* C4 Cl3 Co1 O4 Pb1 (R3): PET-OMat-S+D3(BJ) (machine-learned potential) cell volume per atom 21 Å^3/atom
* scheelite-type YVO₄, at 3 GPa: HSE06 cell volume per atom 12 Å^3/atom [measured: YVO4 (I41/amd) at ambient pressure: volume = 13.28 Å³/atom (diffraction)]
* O6 Sb2 Sn1 (P3̄1m): MACE-MPA-0 (machine-learned potential) cell volume per atom 15 Å^3/atom
* Mn1 N3 Sr3 (Cmcm): N12 cell volume per atom 17 Å^3/atom
* Co3 Ga6 Ni2 Rh1 (I4/mmm): PBEsol cell volume per atom 12 Å^3/atom
* Pd8Sn3Pb (Pm), -3% uniaxial strain along [100]: r²SCAN cell volume per atom 17 Å^3/atom
* Co4 Ge1 Pt1 Si4 V2 (I4mm), at 2.5 GPa: PET-OMat-S (machine-learned potential) cell volume per atom 12 Å^3/atom
* Ag1 Pd2 Zn1 (P4/mmm), relaxed from P4/mmm: r2SCAN+SOC cell volume per atom 15 Å^3/atom
* Cu1 Ga2 Ge1 O5 (P3m1): r2SCAN+rVV10 cell volume per atom 11 Å^3/atom
* C1 In2 Mo2 (P6₃/mmc): PBEsol cell volume per atom 16 Å^3/atom
* N1 V2 Zr1 (P4/nmm): HSE06 cell volume per atom 13 Å^3/atom
* Cu1 Ir2 Zr3 (Cmmm), uniaxial strain ∥ [001]: -3%: PBEsol cell volume per atom 17 Å^3/atom